Formula  Symmetry  Case  observed  Method  Remark  Result
SnGeSeTe  R3m  +3% uniaxial strain along [0001]  -  LDA  -  lowest zone-center optical phonon frequency (negative if imaginary) 67.37 cm⁻¹
Ru3Ir  Pmm2  +4.5% biaxial strain in the (001) plane, other dimensions held  -  revTPSS  doubtful  ⟨v_F⟩ 4.719 10⁵ m/s
NbP  I41md  -1% biaxial strain in the (001) plane  -  PET-OMat-S (machine-learned potential)  -  volume per atom 16 Å³/atom
Cd3Zn4S4Se3  R3m  -  -  SevenNet-l3i5+D3(BJ) (machine-learned potential)  without LO-TO splitting  highest optical phonon frequency at Γ 322 cm⁻¹
Sn2HfSiO8  P2  -  -  SevenNet-0 (machine-learned potential)  -  lowest zone-center optical phonon frequency (negative if imaginary) 129.5 cm⁻¹
2H-SnS2  P-3m1  +1.2% biaxial strain in the (0001) plane  unstrained SnS2 (P-3m1): smallest direct gap = 2.88 eV (optical measurement)  PBE+D3(BJ)  -  calculated minimum direct band gap 1.424 eV
InSb  -  -  highest zone-centre phonon = 179.5 cm⁻¹ (300 K, THz-TDS and far-FTIR reflectivity)  PET-OMAD-S (machine-learned potential)  without LO-TO splitting  highest optical phonon frequency at Γ 175 cm⁻¹
Ga2NP  R3m  -  -  LDA  -  DOS near E_F (about ±0.2 eV) 0.081 states/eV per atom
MnFePtPd  Pmmm  -  -  LDA  not the ground state  DOS near E_F (about ±0.2 eV) 1.290 states/eV per atom; ⟨v_F⟩ 2.858 10⁵ m/s; spin polarization P close to the Fermi level 20.73 %; maximum local spin moment 2.671 Bohr magnetons
Ba2ZrSnO6  Fm-3m  -  BaZr0.5Sn0.5O3 (alloy, Pm-3m): band gap = 4.2 eV (UV-vis diffuse reflectance at room temperature)  GW (G₀W₀@PBE)  -  calculated minimum direct band gap 5.990 eV
NaScZn4N4  P2/m  -  -  LDA  -  calculated minimum direct band gap 1.191 eV
MgCr2Te4  Fd-3m  at 5 GPa  -  r2SCAN+rVV10  -  net magnetic moment μ 0.9 μB/atom